DFT results

DFT-PBEsol gives MnFe14Al in Cmmm (+1% uniaxial strain along [001]) a volume of 11 Å³/atom.
DFT (LDA) gives AlHf4C2As in P-6m2 a volume of 16 Å³/atom.
hybrid DFT (HSE06) gives GaB2NP2 in P3m1 a volume of 12 Å³/atom.
In the lab, unstrained TiO2 (Pbca) shows a volume of 10.72 Å³/atom (diffraction). rigid-ion Morse (force field) gives brookite (TiO2) ([100] axis strained uniaxially by -0.75%) a volume of 11 Å³/atom.
PET-OMat-S (machine-learned potential) gives In2Al6N in Fm-3m a volume of 17 Å³/atom.
DFT (r2SCAN) predicts that BaSrAg2O8 in P1 has a volume of 15 Å³/atom.
When C8H32B6CrO2 (P21/c) at ambient pressure is measured, the volume is 8.84 Å³/atom (193 K, diffraction). r2SCAN+rVV10 predicts that C8H32B6CrO2 in P21/c (at 1.5 GPa) (remark: not the ground state; doubtful: the cells may be in different spin or electronic states, so their differences needn't come from the stated change) has a volume of 7 Å³/atom.
DFT (r2SCAN) gives ZnAgGd2 in P4/mmm (+2% (001) biaxial strain) a volume of 24 Å³/atom.